First-principles data

rhombohedral Ti<sub>2</sub>PtNiGe<sub>2</sub> [R3m]
functional: GGA-PBEsol
remark: doubtful
mean clamped-ion dielectric constant: 20.98
directionally averaged long-wavelength refractive index: 4.580

Rb2CdSnTe4 [I-42m]
functional: GGA-PBEsol
remark: doubtful
mean clamped-ion dielectric constant: 7.939
directionally averaged long-wavelength refractive index: 2.818

hexagonal CsAs<sub>4</sub>N<sub>3</sub>O<sub>6</sub> [P6/mmm]
functional: SOGGA
mean clamped-ion dielectric constant: 3.541
strong-absorption onset (α = 10 μm⁻¹): 3.809 eV
reflectance at 589 nm: 12.82 %
refractive index at 589 nm: 2.115
optical extinction coefficient at a wavelength of 589 nm: 0.000
refractive index at 193 nm: 1.986

monoclinic SRO (SrRuO<sub>3</sub>) [P2<sub>1</sub>/m]
functional: GGA-PBEsol
remark: doubtful
mean clamped-ion dielectric constant: 8.973
directionally averaged long-wavelength refractive index: 2.995

B1 potassium bromide, -3% [111] uniaxial strain
functional: PBEsol+D3(BJ)
mean clamped-ion dielectric constant: 2.624
directionally averaged long-wavelength refractive index: 1.620
birefringence n<sub>∥</sub> − n<sub>⊥</sub> relative to the optic axis: -0.003
measured: unstrained KBr (Fm-3m): electronic permittivity = 2.39 (low temperature), refractive index = 1.54 (infrared window material)

cubic SrCaFeH<sub>6</sub> [F-43m]
functional: GGA-PBEsol
remark: doubtful
mean clamped-ion dielectric constant: 4.759
directionally averaged long-wavelength refractive index: 2.182

hexagonal CaCdPH [P6<sub>3</sub>mc]
functional: AK13
mean clamped-ion dielectric constant: 6.538
directionally averaged long-wavelength refractive index: 2.557
birefringence n<sub>∥</sub> − n<sub>⊥</sub> relative to the optic axis: -0.261

cubic cesium hexafluorostannate (Cs<sub>2</sub>SnF<sub>6</sub>) [Fm-3m]
functional: GGA-PBEsol
mean clamped-ion dielectric constant: 2.134
directionally averaged long-wavelength refractive index: 1.461
birefringence n<sub>∥</sub> − n<sub>⊥</sub> relative to the optic axis: 0.000

CsKLiSb [P21/m]
functional: GGA-PBEsol
remark: doubtful
mean clamped-ion dielectric constant: 6.754
directionally averaged long-wavelength refractive index: 2.599

tetragonal CsKCa<sub>2</sub>Bi<sub>2</sub> [P4mm]
functional: GGA-PBEsol
remark: doubtful
mean clamped-ion dielectric constant: 7.222
directionally averaged long-wavelength refractive index: 2.687

In2Ge2O7 [P43212], on the lattice of Y2Ge2O7
functional: GGA-PBEsol
remark: doubtful
mean clamped-ion dielectric constant: 4.605
directionally averaged long-wavelength refractive index: 2.146

tetragonal NaCaIrH<sub>6</sub> [P4/nmm]
functional: GGA-PBEsol
mean clamped-ion dielectric constant: 3.932
directionally averaged long-wavelength refractive index: 1.983
birefringence n<sub>∥</sub> − n<sub>⊥</sub> relative to the optic axis: -0.045

orthorhombic KHg<sub>2</sub>PSe<sub>4</sub> [I222]
functional: GGA-PBEsol
remark: doubtful
mean clamped-ion dielectric constant: 16.22
directionally averaged long-wavelength refractive index: 4.027

rock-salt lithium chloride
functional: GGA-PBEsol
mean clamped-ion dielectric constant: 3.082
directionally averaged long-wavelength refractive index: 1.756
birefringence n<sub>∥</sub> − n<sub>⊥</sub> relative to the optic axis: 0.000
measured: electronic permittivity = 2.7 (NaCl type, infrared reflectivity oscillator fit), refractive index = 1.662 (at 589 nm, 298 K)

trigonal Li<sub>2</sub>ThAs<sub>2</sub> [P-3m1]
functional: GGA-PBEsol
remark: doubtful
mean clamped-ion dielectric constant: 11.91
directionally averaged long-wavelength refractive index: 3.452

ZnSe [P63mc]
functional: GGA-PBEsol
remark: doubtful
mean clamped-ion dielectric constant: 7.411
directionally averaged long-wavelength refractive index: 2.722
measured: ZnSe (F-43m): electronic permittivity = 6, refractive index = 2.4462 (polycrystal, at 2000 nm, 293 K)

hexagonal Ga<sub>2</sub>ScB<sub>3</sub>N<sub>6</sub> [P-62m]
functional: SOGGA
remark: doubtful
mean clamped-ion dielectric constant: 4.951
directionally averaged long-wavelength refractive index: 2.225

AlP [F-43m], on the lattice of AlAs
functional: PBEsol+D3(BJ)
mean clamped-ion dielectric constant: 8.666
directionally averaged long-wavelength refractive index: 2.944
birefringence n<sub>∥</sub> − n<sub>⊥</sub> relative to the optic axis: 0.000
measured: unstrained AlP (F-43m): refractive index = 2.97 (at the band-gap photon energy); unstrained AlP (sphalerite, F-43m): electronic permittivity = 7.5 (derived from refractive index measurements)

monoclinic Ga<sub>2</sub>PAs [Cm], +2% (010) biaxial strain
functional: GGA-PBEsol
remark: doubtful
mean clamped-ion dielectric constant: 12.64
directionally averaged long-wavelength refractive index: 3.556

tetragonal MgBeSi<sub>2</sub>P<sub>4</sub> [I-4]
functional: GGA-PBEsol
remark: doubtful
mean clamped-ion dielectric constant: 9.524
directionally averaged long-wavelength refractive index: 3.086

tetragonal Hg<sub>2</sub>Mg<sub>3</sub>S<sub>4</sub>Se [I-4m2]
functional: GGA-PBEsol
remark: doubtful
mean clamped-ion dielectric constant: 6.030
directionally averaged long-wavelength refractive index: 2.455

orthorhombic rubidium uranate (Rb<sub>2</sub>UO<sub>4</sub>) [Cmmm]
functional: r2SCAN+D4
mean clamped-ion dielectric constant: 2.751
directionally averaged long-wavelength refractive index: 1.659

trigonal InBAl<sub>2</sub>N<sub>4</sub> [P3m1]
functional: GGA-PBEsol
remark: doubtful
mean clamped-ion dielectric constant: 5.957
directionally averaged long-wavelength refractive index: 2.441

HfGeO4 [P-4m2]
functional: GGA-PBEsol
remark: doubtful
mean clamped-ion dielectric constant: 5.798
directionally averaged long-wavelength refractive index: 2.408